First-principles data

Task: estimate the MACE-MPA-0+D3(BJ) (machine-learned potential) result for rhombohedral LuGa2AlO6 (R3, No. 146).
Answer: GH 82.62 GPa, isotropic Young's modulus in the Voigt–Reuss–Hill (VRH) scheme 215.9 GPa, c11 342.4 GPa, c12 170.6 GPa, c13 108.7 GPa and c33 253.7 GPa

Task: estimate the SevenNet-0 (machine-learned potential) result for a two-dimensional structure of TiSe2 (lattice parameters set to TiS2 values).
Answer: lowest zone-center optical phonon frequency (negative if imaginary) 104.1 1/cm

Task: estimate the GW (G0W0 from PBE) result for orthorhombic SnS (Pnma, No. 62) (remark: doubtful).
Answer: theoretical electronic band gap 1.03 eV
When SnS (Pnma) is measured, the band gap is 1.08 eV (orthorhombic).

Task: estimate the PBE result for trigonal Cr2MoO9 (P-3m1, No. 164).
Answer: D(E) averaged from about 0.4 eV below to about 0.4 eV above EF 0.514 states/eV per atom, spin polarisation of the electronic states near the Fermi level -12.31 % and largest atomic spin magnetic moment 0.098 μB

Task: estimate the GW (G0W0 from PBE) result for tetragonal ordered Ge0.25Si0.75 (P-4m2, No. 115).
Answer: theoretical electronic band gap 0.83 eV

Q: What does HSE06 give for orthorhombic ordered PbHf0.5Ti0.5O3 (Amm2, No. 38)?
A: The theoretical electronic band gap is 3.56 eV.

Q: What does AM05 give for monoclinic Sn2Sc2Se5 (Cm, No. 8)?
A: The average electron effective mass is 0.76 m₀.

Q: What does rSCAN give for tetragonal CdNb2Se6 (P4_2/mnm, No. 136) (remark: doubtful: it includes the strain energy of another functional's geometry)?
A: The ΔHf is -0.62 eV/atom.

Q: What does PBE give for trigonal CuAlTe2 (P3m1, No. 156) (-3% (0001) biaxial strain, out-of-plane dimension fixed) (remark: without LO-TO splitting)?
A: The highest-frequency Γ mode without LO–TO splitting is 370 1/cm.

Q: What does PBEsol give for tetragonal CO2 (P4_2/mnm, No. 136)?
A: The V/N is 9.0 Å3/atom.
In experiments on CO2 (Pa-3), the volume is 14.82 Å³/atom (150 K, diffraction).

Q: What does PBE give for trigonal ordered Ga0.5Al0.5P (P3m1, No. 156) ((11-20)-plane biaxial strain: -2.4%)?
A: The hole conductivity effective mass (directional harmonic mean) is 0.338 m₀, the E(ε) − E(0) is 13.20 meV/atom and the average in-plane stress (tensile positive) is -4.198 GPa.

Task: estimate the HSE06@PBE result for a two-dimensional structure of Bi2Te2Se (+2% in-plane biaxial strain) (remark: doubtful).
Answer: conduction band minimum below the vacuum level 4.98 eV